Simulation summary

formula, symmetry, system, measured, functional, remark, result
Na2YBiTe4, P2/m, +1% biaxial strain in the (100) plane, -, DSH, -, calculated band gap 2.0 eV
ordered Ga0.75Al0.25N, #156, "+2.4% (0001) biaxial strain, out-of-plane dimension fixed", -, r2SCAN meta-GGA, -, "energy relative to the unstrained cell 18.98 meV/atom; mean in-plane stress, positive in tension 10.98 GPa"
TiSiC2, #31, -, -, r2SCAN meta-GGA, -, volume 12 Å³ per atom
PtPdSe4, #12, +0.75% biaxial strain parallel to (100), -, r²SCAN+D3(BJ), without LO-TO splitting, top optical phonon 231 cm⁻¹
CsAuS, #63, -, -, PET-OMAD-S (machine-learned potential), -, bulk modulus 14 GPa
Si2C3, #119, pressurized to 10 GPa, -, SCAN, -, calculated band gap 1.4 eV
CsLiSe, #129, -, -, HSE06+BSE, -, refractive index at 589 nm with excitons 2.307
tetragonal zircon BiVO4, I41/amd, +1.5% biaxial strain in the (001) plane, unstrained BiVO4 (I41/amd): highest zone-centre phonon = 858 cm⁻¹ (Raman), HSE06 hybrid DFT, without LO-TO splitting, top optical phonon 893 cm⁻¹
W3TaN4, #6, -, -, PET-MAD-S 1.6 (machine-learned potential), -, energy of formation -0.3 eV per atom
Al5NAs4, Imm2, -, -, MACE-MPA-0 (machine-learned potential), -, energy of formation -0.5 eV per atom
YSi2TaSe8, I-4m2, -, -, HSE06 hybrid DFT, -, mean electron mass 0.22 electron masses
ZrTi2S5Se, #8, at the lattice parameters of ZrSn2S5Se, -, optB86b-vdW, -, calculated band gap 0.4 eV